DFT results

Crystal & Space group & Functional & Volume [Å^3/atom] & experiment \\
\hline
AgCu₂TaS₄ & P-42m & r2SCAN+rVV10 & 22.3 & - \\
MgTe9 & C2 & r2SCAN+rVV10 & 33.3 & - \\
SrNiH₃ & P6₃/mmc & r2SCAN & 10.1 & - \\
V2Mo3O14 & P3 & r2SCAN+rVV10 & 15.2 & - \\
LaSiN₂F & C222₁ & r2SCANh & 13.7 & - \\
LiAlTiO4 & Pnma & r2SCANh & 9.1 & - \\
Sr₂Pb & Pnma & HSE06 & 39.4 & volume 38.47 Å³/atom (diffraction) \\
SiTeS & P2₁/c & r2SCAN & 31.3 & - \\
HfTaWB2 & P42/mnm & r2SCAN & 12.7 & - \\
Li₂Ag₄Te₃ & P-3m1 & r2SCAN+D4 & 24.1 & - \\
In3Ir4Sb3Te6 & R3 & r2SCAN & 26.1 & - \\
Zn₂TeS & Cm & r2SCAN+rVV10 & 23.4 & - \\
GeSeS & Cc & r2SCAN & 28.2 & - \\
Li₃SnGe₂ & Cmcm & r2SCAN+rVV10 & 18.5 & - \\
CuAlO2 & Pna21 & r2SCAN & 11.0 & CuAlO2 (R-3m): volume 10.04 Å³/atom (diffraction) \\
Li₂CaN & P3m1 & r2SCAN & 17.9 & - \\
Na6Fe3(PO4)4 & P-1 & r2SCAN+U & 11.3 & - \\
Pd3TeO6 & R-3 & r2SCAN & 11.8 & - \\
Pd₆PH₂ & P2₁/m & r2SCAN & 12.2 & - \\
Nb₂PdTe₆ & C2/m & r2SCAN & 27.6 & - \\
NdCr₁₉O₄₈ & R3 & r2SCAN+U & 15.6 & - \\
Cs₃LiMgSe₂I₂ & I-4m2 & r2SCAN+rVV10 & 35.6 & - \\
Ca(OF₂)₂(PF₆)₂ & P-1 & r2SCAN+rVV10 & 13.0 & - \\
Ag₇HgZrNb₇O₂₄ & R3 & r2SCANh & 12.3 & - \\
W₈CuAl₅ & P4/mmm & r2SCAN & 15.3 & - \\
Ba₄Ir₆O₁₉ & I23 & r2SCAN & 14.5 & - \\
Ba₂LaAuO₄(O₂) & Pc & r2SCAN & 16.8 & - \\
Y₃SnB & Pm-3m & PBEsol & 24.4 & - \\
MgS₂ & Pa-3 & HSE06 & 18.9 & - \\
TiV₃O & P4/nmm & r2SCAN & 11.9 & - \\
BaZnSbP & P4/nmm & rev-vdW-DF2 & 26.0 & - \\
Rb7NbBi2Sb2 & Imma & r2SCAN+rVV10 & 48.6 & - \\